First-principles data

Crystal; Symmetry; Case; experimental value; Theory; Remark; Result
Cu3Sn; P63/mmc; +1.5% biaxial strain in the (11-20) plane; -; DFT-r2SCAN; without LO-TO splitting; highest phonon wavenumber at q = 0 (without LO–TO splitting) 212 cm⁻¹
TiWSe3Te; P3m1, trigonal; -4.5% equibiaxial strain in (0001); -; rev-vdW-DF2; -; average volume per atom 21 Å³/atom
Cu4TiS4; I-42m; -; -; DFT-PBEsol; -; "frequency of the lowest Γ-point optical mode (negative values denote imaginary frequencies) 80.95 cm⁻¹; κl,avg (300 K) 4.962 W/(m·K); lattice thermal conductivity perpendicular to the c axis at 300 K 5.373 W/(m·K); phonon thermal conductivity along the c-axis at 300 K 4.139 W/(m·K); isotropic average of the lattice thermal conductivity tensor at 300 K in the absence of isotopic disorder 5.003 W/(m·K)"
MgHgZn2S4; R3m; -2.4% biaxial strain in the (0001) plane; -; DFT-r2SCAN; without LO-TO splitting; highest phonon wavenumber at q = 0 (without LO–TO splitting) 398 cm⁻¹
Al4PAs2Sb; R3m, rhombohedral; -; -; DFT-r2SCAN; -; formation energy per atom -0.5 eV atom⁻¹
ZnGeO3; Amm2; -; -; MACE-MPA-0 (machine-learned potential); without LO-TO splitting; highest phonon wavenumber at q = 0 (without LO–TO splitting) 771 cm⁻¹
ordered TiTa0.5Nb1.5; Cmmm, orthorhombic; -; -; DFT-HSE06; -; average volume per atom 18 Å³/atom
Si5C; P-6m2, hexagonal; -; -; MEAM (force field); without LO-TO splitting; highest phonon wavenumber at q = 0 (without LO–TO splitting) 828 cm⁻¹
ordered Cd0.4Zn0.6Se; I-4m2, tetragonal; -; -; PET-OMat-S (machine-learned potential); -; "κl,avg (300 K) 6.102 W/(m·K); lattice thermal conductivity perpendicular to the c axis at 300 K 6.891 W/(m·K); isotropic average of the lattice thermal conductivity tensor at 300 K in the absence of isotopic disorder 6.237 W/(m·K)"
Ag2CO3; P2_1/m, monoclinic; -0.75% equibiaxial strain in (010); unstrained Ag2CO3 (P21/m): volume 12.57 Å³/atom (diffraction); DFT-r2SCAN; -; average volume per atom 12 Å³/atom
IrSi2; I4/mcm, tetragonal; -; -; DFT-r2SCAN; without LO-TO splitting; highest phonon wavenumber at q = 0 (without LO–TO splitting) 469 cm⁻¹
LaYRuPd; F-43m; -; -; OFR2; -; average volume per atom 21 Å³/atom
Ba3As2O8; R-3m, rhombohedral; -; formation enthalpy -3421.7 kJ/mol (298.15 K); DFT-PBEsol; -; formation energy per atom -2.4 eV atom⁻¹
MgPt2In; Pmm2; -; -; PET-OMat-S (machine-learned potential); -; bulk elastic modulus 133 GPa
GaTiB; P-6m2, hexagonal; +1% equibiaxial strain in (0001); -; DFT (LDA); -; average volume per atom 12 Å³/atom
Sn2AuSb; R-3m, rhombohedral; +2% equibiaxial strain in (0001); -; PET-OMAD-S (machine-learned potential); -; "E_strained − E_unstrained 3.216 meV atom⁻¹; average in-plane stress (tensile positive) 0.926 GPa"
Zn2BeTe3; Imm2, orthorhombic; -; -; DFT-PBEsol; -; "frequency of the lowest Γ-point optical mode (negative values denote imaginary frequencies) 52.86 cm⁻¹; average electronic part of the relative permittivity 8.500; zero-frequency electronic refractive index (directional average) 2.915"
Bi3Ga2In; I-4m2, tetragonal; -; -; BLYP; -; DOS near EF (about ±0.2 eV) 0.178 states/eV per atom
TiSiO4; Cmmm, orthorhombic; at a pressure of 20 GPa; -; DFT-r2SCAN; without LO-TO splitting; highest phonon wavenumber at q = 0 (without LO–TO splitting) 957 cm⁻¹
Bi2CoO6; P-31m, trigonal; -; -; r2SCAN+rVV10; -; average volume per atom 12 Å³/atom
InAl2NAs2; Cm; -; -; r2SCAN+SOC; -; DOS near EF (about ±0.2 eV) 0.037 states/eV per atom
CsZnTlF4; I4mm; -; -; DSH; -; computed minimum direct band gap 7.603 eV
Ir3Cu; Pmmm; -; -; DFT-PBEsol; -; electron-phonon resistivity at 300 K 11 uOhm cm
Ba2GaNbO6; Fm-3m; -; -; DFT-r2SCAN; -; computed energy gap 3.7 eV